1. ordered AlP0.8As0.2 in I-4, uniaxially strained by +1.2% along [001]: HSE06@PBE calculated direct band gap 2.605 eV
2. TiMoN2 in P3m1, -2% biaxial strain in the (0001) plane: PET-OMat-S (machine-learned potential) average volume per atom 9.6 Å^3/atom
3. 2H-GaP, (10-10) biaxial strain, ε = +1%: LDA calculated direct band gap 1.252 eV; vs experiment: GaP (P63mc): band gap 2.19 eV (nanostructure, film, 10 K, photoluminescence excitation)
4. Al2GaN3 in Immm, ε_biax = +2% in the (001) plane, all other strains zero: PBE total (electronic + ionic) dielectric constant 37.3